PbSnO2 (Pmmn) by HSE06 hybrid DFT -> theoretical bandgap 0.53 eV
TaSe5 (Cmcm), P = 4.5 GPa by HSE06+D3(BJ) -> theoretical bandgap 0.00 eV
ordered MoS0.5Se1.5 (P3m1), biaxial ε∥ = +1.5%, (0001) plane by GFN1-xTB (tight binding) (remark: doubtful: it relaxed to a cell whose proportions differ from the given one's by over 8%) -> theoretical bandgap 0.63 eV
germanium(II) selenide (P6_3/mmc) by r2SCAN meta-GGA -> theoretical bandgap 0.00 eV; vs lab value: GeSe (orthorhombic, Pnma): band gap = 1.14 eV (single crystal)
PbMgS2 (P3m1), P = 2 GPa by HSE06@PBE -> theoretical bandgap 1.71 eV
caesium bismuth telluride (C2/m), (100)-plane biaxial strain: +2%, cell clamped out of plane by HSEsol -> theoretical bandgap 0.83 eV; vs lab value: unstrained CsBi4Te6 (C2/m): band gap = 0.1 eV (approximate value)
Sc4AuAg2Cd (R-3m), under uniaxial strain of +1% in the [0001] direction by HSE06 hybrid DFT -> theoretical bandgap 0.00 eV
Heusler TiFe2Sn by HSE06 hybrid DFT -> theoretical bandgap 1.63 eV